DFT results

With r2SCAN+U+rVV10, we obtain for MnMg3I8 (R-3m, No. 166) an electron density of states mass of 1.2 m_e, an effective density of conduction states at 300 K of 3.4e+19 per cm³, a distance to the next conduction band of its spin of 0.02 eV, a hole mass of 1.3 m_e, a hole density of states mass of 2.0 m_e and an effective density of valence states at 300 K of 7e+19 per cm³. With r2SCAN meta-GGA, we obtain for Ag3SBr (Cmcm, No. 63) an electron density of states mass of 0.20 m_e, an effective density of conduction states at 300 K of 2.2e+18 per cm³, a distance to the next conduction band of 1.26 eV, a hole mass of 0.86 m_e, a hole density of states mass of 1.3 m_e and an effective density of valence states at 300 K of 3.8e+19 per cm³. Calculations on BaCaSnSb2 (Cmc21) with r2SCAN+rVV10 yield an electron density of states mass of 0.60 m_e, an effective density of conduction states at 300 K of 1.2e+19 per cm³, a distance to the next conduction band of 0.34 eV, a hole mass of 0.35 m_e, a hole density of states mass of 0.90 m_e and an effective density of valence states at 300 K of 2.1e+19 per cm³. With r2SCAN meta-GGA, we obtain for Al4SrS7 (Pmn21, No. 31) an electron density of states mass of 0.77 m_e, an effective density of conduction states at 300 K of 1.7e+19 per cm³, a distance to the next conduction band of 0.33 eV, a hole mass of 3.9 m_e, a hole density of states mass of 6.8 m_e and an effective density of valence states at 300 K of 4.4e+20 per cm³. With r2SCAN+rVV10, we obtain for ZrSr2Te4 (Pbam, No. 55) an electron density of states mass of 1.2 m_e, an effective density of conduction states at 300 K of 3.2e+19 per cm³, a distance to the next conduction band of 0.00 eV, a hole mass of 0.48 m_e, a hole density of states mass of 0.46 m_e and an effective density of valence states at 300 K of 7.8e+18 per cm³. Calculations on Li7SbO6 (R3, No. 146) with r2SCAN meta-GGA yield an electron density of states mass of 0.67 m_e, an effective density of conduction states at 300 K of 1.4e+19 per cm³, a distance to the next conduction band of 3.12 eV, a hole mass of 14 m_e, a hole density of states mass of 26 m_e and an effective density of valence states at 300 K of 3.3e+21 per cm³. Calculations on Ra2Cu2PuS5 (C2/m) with r2SCAN+rVV10 yield an electron density of states mass of 8.5 m_e, an effective density of conduction states at 300 K of 6.3e+20 per cm³, a distance to the next conduction band of its spin of 0.00 eV, a distance to the conduction bottom of the other spin of 1.17 eV, a hole mass of 1.4 m_e and a hole density of states mass of 1.4 m_e. Calculations on C32H28F6N8O4Zn (P-1, No. 2) with r2SCAN+rVV10 yield an electron density of states mass of 7.0 m_e, an effective density of conduction states at 300 K of 4.7e+20 per cm³, a distance to the next conduction band of 0.00 eV, a hole mass of 23 m_e, a hole density of states mass of 12 m_e and an effective density of valence states at 300 K of 1e+21 per cm³. With r2SCAN meta-GGA, we obtain for Y3Au3Sb4 (I-43d) an electron density of states mass of 0.50 m_e, an effective density of conduction states at 300 K of 8.8e+18 per cm³, a distance to the next conduction band of 0.00 eV, a hole mass of 1.1 m_e, a hole density of states mass of 5.0 m_e and an effective density of valence states at 300 K of 2.8e+20 per cm³. With r2SCAN meta-GGA, we obtain for NaErPO4F (C2/m, No. 12) an electron density of states mass of 0.50 m_e, an effective density of conduction states at 300 K of 8.9e+18 per cm³, a distance to the next conduction band of 1.09 eV, a hole mass of 6.9 m_e, a hole density of states mass of 13 m_e and an effective density of valence states at 300 K of 1.1e+21 per cm³. Calculations on TmHo2Rb3O6 (C2/m, No. 12) with r2SCAN meta-GGA yield an electron density of states mass of 1.3 m_e, an effective density of conduction states at 300 K of 3.7e+19 per cm³, a distance to the next conduction band of 0.93 eV, a hole mass of 2.2 m_e, a hole density of states mass of 6.7 m_e and an effective density of valence states at 300 K of 4.4e+20 per cm³. Calculations on K4Ag3O6 (C2/m) with r2SCAN meta-GGA yield an electron density of states mass of 15 m_e, an effective density of conduction states at 300 K of 1.4e+21 per cm³, a distance to the next conduction band of its spin of 0.05 eV, a hole mass of 3.6 m_e, a hole density of states mass of 6.2 m_e and an effective density of valence states at 300 K of 3.9e+20 per cm³. Calculations on AgCaSb (Pnma, No. 62) with r2SCAN meta-GGA yield an electron density of states mass of 1.1 m_e, an effective density of conduction states at 300 K of 2.7e+19 per cm³, a distance to the next conduction band of 0.00 eV, a hole mass of 0.16 m_e, a hole density of states mass of 0.21 m_e and an effective density of valence states at 300 K of 2.5e+18 per cm³. In the lab, AgCaSb (Pnma) shows a hole mass of 0.5 m_e (polycrystal, 323 K, Seebeck and Hall data). With r2SCAN meta-GGA, we obtain for IrTlRb2O4 (I-4m2, No. 119) an electron density of states mass of 1.8 m_e, an effective density of conduction states at 300 K of 5.9e+19 per cm³, a distance to the next conduction band of its spin of 3.79 eV, a distance to the conduction bottom of the other spin of 0.43 eV, a hole mass of 4.1 m_e and a hole density of states mass of 3.7 m_e. Calculations on ZnSr2Ge2OS6 (P-421m, No. 113) with r2SCAN meta-GGA yield an electron density of states mass of 0.30 m_e, an effective density of conduction states at 300 K of 4.2e+18 per cm³, a distance to the next conduction band of 0.37 eV, a hole mass of 2.3 m_e, a hole density of states mass of 5.3 m_e and an effective density of valence states at 300 K of 3e+20 per cm³. With r2SCAN meta-GGA, we obtain for Na2C2 (I41/acd, No. 142) an electron density of states mass of 1.2 m_e, an effective density of conduction states at 300 K of 3.4e+19 per cm³, a distance to the next conduction band of 0.00 eV, a hole mass of 4.5 m_e, a hole density of states mass of 4.4 m_e and an effective density of valence states at 300 K of 2.3e+20 per cm³. Calculations on Sc2TmCs3Te6 (C2/m, No. 12) with r2SCAN+rVV10 yield an electron density of states mass of 1.5 m_e, an effective density of conduction states at 300 K of 4.4e+19 per cm³, a distance to the next conduction band of 0.17 eV, a hole mass of 0.48 m_e, a hole density of states mass of 1.0 m_e and an effective density of valence states at 300 K of 2.5e+19 per cm³. With r2SCAN+rVV10, we obtain for UTl2Li2Se4 (C2/m, No. 12) an electron density of states mass of 3.6 m_e, an effective density of conduction states at 300 K of 1.7e+20 per cm³, a distance to the next conduction band of its spin of 0.15 eV, a distance to the conduction bottom of the other spin of 0.83 eV, a hole mass of 2.9 m_e and a hole density of states mass of 4.6 m_e. Calculations on Co3Rb2F8 (C2/m, No. 12) with r2SCAN+U yield an electron density of states mass of 21 m_e, an effective density of conduction states at 300 K of 2.5e+21 per cm³, a distance to the next conduction band of its spin of 0.00 eV, a distance to the conduction bottom of the other spin of 0.18 eV, a hole mass of 13 m_e and a hole density of states mass of 6.5 m_e. With r2SCAN meta-GGA, we obtain for Sc4N2S3 (C2/m) an electron density of states mass of 2.9 m_e, an effective density of conduction states at 300 K of 1.2e+20 per cm³, a distance to the next conduction band of 0.94 eV, a hole mass of 0.71 m_e, a hole density of states mass of 1.1 m_e and an effective density of valence states at 300 K of 3e+19 per cm³. With r2SCAN+U, we obtain for K3Fe5(PO4)6 (C2/c) an electron density of states mass of 18 m_e, an effective density of conduction states at 300 K of 1.9e+21 per cm³, a distance to the next conduction band of its spin of 0.00 eV, a hole mass of 4.3 m_e, a hole density of states mass of 6.4 m_e and an effective density of valence states at 300 K of 4.1e+20 per cm³. Calculations on Ta2RuO7F (Cmmm, No. 65) with r2SCAN meta-GGA yield an electron density of states mass of 9.1 m_e, an effective density of conduction states at 300 K of 6.9e+20 per cm³, a distance to the next conduction band of its spin of 0.54 eV, a hole mass of 1.4 m_e, a hole density of states mass of 4.8 m_e and an effective density of valence states at 300 K of 2.6e+20 per cm³. Calculations on PdB2F8 (C2/m, No. 12) with r2SCAN+rVV10 yield an electron density of states mass of 37 m_e, an effective density of conduction states at 300 K of 5.8e+21 per cm³, a distance to the next conduction band of its spin of 0.15 eV, a hole mass of 15 m_e, a hole density of states mass of 19 m_e and an effective density of valence states at 300 K of 2.1e+21 per cm³. Calculations on K2HgGeBr6 (R3) with r2SCAN+rVV10 yield an electron density of states mass of 0.67 m_e, an effective density of conduction states at 300 K of 1.4e+19 per cm³, a distance to the next conduction band of 3.08 eV, a hole mass of 0.61 m_e, a hole density of states mass of 2.2 m_e and an effective density of valence states at 300 K of 8.3e+19 per cm³.